Ta2CN (space group P3m1), under biaxial strain of -3% in the (0001) plane by PBEsol => density of states within about 0.2 eV of the Fermi energy 0.542 states/eV per atom, avg. Fermi velocity vF 3.865 10⁵ m/s, strain energy per atom 21.22 meV per atom, direction-averaged in-plane stress σip (positive for tension) -9.472 GPa
NiAl (space group Pmmn) by PBEsol => density of states within about 0.2 eV of the Fermi energy 0.581 states/eV per atom, avg. Fermi velocity vF 4.431 10⁵ m/s, Voigt–Reuss–Hill shear modulus 56.38 GPa, Hill-averaged Young's modulus 150.8 GPa, VRH Poisson's ratio 0.337, isotropic aggregate VP 6.272 km s⁻¹; vs experimental value: NiAl (Pm-3m): shear modulus 71.5 GPa (polycrystal, 295 K); NiAl (B2, Pm-3m): Young's modulus 188 GPa (polycrystal, 298 K, stoichiometric); NiAl (CsCl type (B2), Pm-3m): Poisson's ratio 0.31
HfTi3Cu2 (space group P4mm) by PBEsol => density of states within about 0.2 eV of the Fermi energy 0.588 states/eV per atom, Voigt–Reuss–Hill shear modulus 59.23 GPa, Hill-averaged Young's modulus 155.0 GPa, elastic stiffness coefficient c11 210.8 GPa, elastic stiffness coefficient c12 81.07 GPa, elastic stiffness coefficient c13 113.6 GPa
Co2PtAl3 (space group P4/mmm) by PBEsol => density of states within about 0.2 eV of the Fermi energy 0.320 states/eV per atom, Voigt–Reuss–Hill shear modulus 103.7 GPa, Hill-averaged Young's modulus 264.8 GPa, elastic stiffness coefficient c11 365.2 GPa, elastic stiffness coefficient c12 81.97 GPa, elastic stiffness coefficient c13 157.0 GPa
TiCo2Al3 (space group P4/mmm) by HISS => density of states within about 0.2 eV of the Fermi energy 0.312 states/eV per atom
TiPtPd2 (space group Cmcm), same cell size and shape as TiPtNi2 by SOGGA11 => density of states within about 0.2 eV of the Fermi energy 0.335 states/eV per atom
Ba2YO4 (space group I4/mmm) by HSE06 => density of states within about 0.2 eV of the Fermi energy 0.860 states/eV per atom
Ti2Co (space group I4/mmm), at 8 GPa by optB88-vdW => density of states within about 0.2 eV of the Fermi energy 0.872 states/eV per atom, avg. Fermi velocity vF 2.702 10⁵ m/s, largest single-site spin moment (m_max) 0.029 Bohr magnetons
BaRh2O6 (space group P-31m) by rev-vdW-DF2 => density of states within about 0.2 eV of the Fermi energy 0.696 states/eV per atom
WCu5 (space group P-62m), same cell size and shape as WRu5 by r2SCAN+SOC => density of states within about 0.2 eV of the Fermi energy 0.410 states/eV per atom
CuSn (space group P6/mmm) by HSE03 => density of states within about 0.2 eV of the Fermi energy 0.351 states/eV per atom
PdAg3N (space group Pm-3m) by r2SCAN+rVV10 => density of states within about 0.2 eV of the Fermi energy 0.110 states/eV per atom